With PBE, we obtain for α-Si3N4 ((0001)-plane biaxial strain: -1.5%) a mean in-plane stress (negative in compression) of -7.215 GPa. Calculations on a 2D slab of WSeTe with PBEsol (remark: doubtful) yield an E_vac − E_VBM of 5.33 eV. Calculations on MgMn5S3Se3 [P3m1] (+1.5% biaxial strain in the (10-10) plane) with PBE yield a largest single-site spin moment (m_max) of 4.407 μ_B, an E(ε) − E(0) of 2.203 meV per atom and a mean in-plane stress (negative in compression) of 1.033 GPa. With LDA, we obtain for Hf3Co3GeSi2 [P-6] (shear strain of +6.75% between the [11-20] and [0001] directions) a magnetization M of 0.00 μB/atom. With LDA+SOC, we obtain for SnPb5Si2 [P3m1] a density of states within about 0.2 eV of the Fermi energy of 0.263 states/eV per atom. When unstrained SiC (P3m1) is measured, the volume is 10.34 Å³/atom (diffraction). Calculations on 21R-SiC (under uniaxial strain of +0.75% in the [0001] direction) with SevenNet-0 (machine-learned potential) yield a mean atomic volume of 10.5 Å^3/atom. With PBEsol, we obtain for Hf4ZrN5 [R-3m] (at 10 GPa) a mean atomic volume of 11.1 Å^3/atom. With MACE-MPA-0 (machine-learned potential), we obtain for Mn2As [P4/nmm] (under uniaxial strain of +2.4% in the [110] direction) an E(ε) − E(0) of 3.997 meV per atom and a uniaxial stress (tension positive) of 3.681 GPa.